tetragonal Ni9Si2Sb [P4/mmm]; HSE06; density of states within about 0.4 eV of the Fermi energy 0.303 states/eV per atom; Voigt–Reuss–Hill shear modulus 98.07 GPa; modulus of elasticity (Hill average) 255.6 GPa; elastic constant C11 325.7 GPa; elastic constant C12 157.0 GPa; elastic constant C13 167.1 GPa
tetragonal V4MoIr5 [P4/mmm], (101) slab, 10.8 Å film; r²SCAN (remark: doubtful: the cells may differ in a second way, such as a distortion that only some of them made, so their differences needn't come from the stated change); specific surface energy 2.94 J m⁻²
monoclinic SrMg4In8 [C2/m], neutral native Mg interstitial, 26-atom cell; TASK; density of states within about 0.4 eV of the Fermi energy 0.361 states/eV per atom
TiTaC2 [P-3m1]; MS-PBEl (remark: doubtful: it includes the strain energy of another functional's geometry); E_f -0.76 eV per atom
cubic Be4CoAl [F-43m], substitutional Pd impurity at the Co site, 1 in 8; SevenNet-0 (machine-learned potential); energy of substitution -0.04 eV
hexagonal W3MoSe4Te4 [P-6m2], substitutional Sb impurity at the Mo site, 1 in 4; HSE06 (remark: doubtful: the moment doesn't fit the electron count, so bands are partly filled on this k-mesh); theoretical widest band gap in the vicinity of the Fermi level 0.345 eV; theoretical gap between the highest occupied and lowest unoccupied levels 0.000 eV; total magnetic moment per cell 0.500 μ_B; highest spin magnetic moment among all atomic sites 0.142 μ_B
Hf5Se6Te4 [Cm], sheet, 1 layer; r2SCAN+D3(BJ); E_f -1.23 eV per atom
tetragonal Y3Au2Zn [P4/mmm], (110) slab, 5.0 Å film; HSE06; theoretical VBM–CBM gap 0.00 eV
monoclinic Sr2Bi2O2S3 [C2/m]; r²SCAN; average electron effective mass 0.42 m_e
rhombohedral CoCuSn4 [R-3m]; SOGGA (remark: doubtful: it includes the strain energy of another functional's geometry); E_f -0.12 eV per atom
rhombohedral MgHf2C [R-3m]; rev-vdW-DF2; density of states within about 0.4 eV of the Fermi energy 0.418 states/eV per atom
monoclinic Ag2Zn3Al2 [C2/m]; HSE06; density of states within about 0.4 eV of the Fermi energy 0.276 states/eV per atom
tetragonal Y2SbTe [P4/mmm], substitutional As impurity at the Sb site, 1 in 8; PBEsol (remark: doubtful); density of states within about 0.4 eV of the Fermi energy 0.356 states/eV per atom
hexagonal Ti4C2AsP [P-6m2], (11-20) slab, 6.3 Å film; LDA; density of states within about 0.2 eV of the Fermi energy 0.670 states/eV per atom
monoclinic YRh2NiB [P2/m], substitutional Ga impurity at the B site, 1 in 6; r²SCAN; energy of substitution 1.88 eV
InAl4N5 [Imm2], neutral Al interstitial, 50-atom cell, from the pure elements; HSE06 (remark: doubtful: it includes the strain energy of another functional's geometry); E_form 5.50 eV
TlSe-type InGaTe2, (100) slab, 4.1 Å film; LDA; theoretical direct gap Eg,dir 0.573 eV
tetragonal BaPt2Ga2 [P4/nmm], neutral vacant Pt site (5-fold site), 30-atom cell, from the pure elements; r²SCAN; E_form 2.08 eV
monoclinic Ge4Sn5SiC6 [Cm]; PET-MAD-S 1.6 (machine-learned potential); Voigt–Reuss–Hill shear modulus 67.34 GPa; modulus of elasticity (Hill average) 168.1 GPa; highest phonon frequency at q = 0 for the cell used in the calculation 845.0 cm-1; formation energy referenced to the Pm phases of Ge2Si3C3 and Ge2Sn3C3 15.57 meV per atom; Poisson's ratio (Hill) 0.248; longitudinal acoustic velocity (polycrystalline average) 5.737 km/s
NiAu2Sb6 [P-31m]; r2SCAN+SOC; density of states within about 0.4 eV of the Fermi energy 0.412 states/eV per atom
orthorhombic CaRh2B2 [Fddd], (010) slab, 9.2 Å film; LDA; density of states within about 0.2 eV of the Fermi energy 0.401 states/eV per atom
MnCo3 [I4/mmm]; PBEsol (remark: doubtful); magnetic moment 0.01 μ_B/atom; vs experimental value: Co0.75Mn0.25 (alloy, Fm-3m): saturation moment per atom 0.5 μB (magnetisation)
cubic Ti4P3 [I-43d], neutral vacant Ti site, 28-atom cell; r2SCAN+rVV10; density of states within about 0.4 eV of the Fermi energy 0.595 states/eV per atom
orthorhombic Na2SnCl4 [Cmmm]; PBEsol; incompressibility 15 GPa
ramsdellite-type titanium dioxide, (100) slab, 18.8 Å film; r²SCAN; ionization potential (IP) 8.28 eV; vs experimental value: TiO2 (phase not stated): ionisation energy 7.3 eV
orthorhombic Al3PAsSb [C222]; PBEsol; Voigt–Reuss–Hill shear modulus 36.57 GPa; modulus of elasticity (Hill average) 93.25 GPa; Poisson's ratio (Hill) 0.275; Vickers hardness HV from an empirical formula 5.522 GPa
TaNbW2Se8 [P3m1], neutral W vacancy (site 1 of 2), 36-atom cell, from the pure elements; OFR2 (remark: doubtful: it includes the strain energy of another functional's geometry); E_form 4.79 eV
hexagonal Ta2Fe3Sn [P6_3/mmc], substitutional In impurity at the Sn site, 1 in 6; PBEsol+DMFT; long-time d-shell moment in the paramagnet (maximum over sites) 1.283 μ_B; largest instantaneous d-shell moment m_inst 2.116 μ_B
triclinic Ti2TaNb3 [P-1], (010) slab, 10.7 Å film; PET-OMAD-S (machine-learned potential); specific surface energy 2.16 J m⁻²
trigonal Cd2ZnSSe2 [P3m1], neutral H interstitial, 36-atom cell; BEEF-vdW; theoretical widest band gap in the vicinity of the Fermi level 0.593 eV; theoretical gap between the highest occupied and lowest unoccupied levels 0.000 eV
Zr2TaRh [P4/mmm], (110) surface, 9.3 Å film; HSE06; theoretical VBM–CBM gap 0.00 eV
orthorhombic Fe3Al2B2 [Cmmm], (110) slab, 11.4 Å film; HSE06; density of states within about 0.2 eV of the Fermi energy 0.195 states/eV per atom; near-EF spin polarization -2.51 %; highest spin magnetic moment among all atomic sites 2.759 μ_B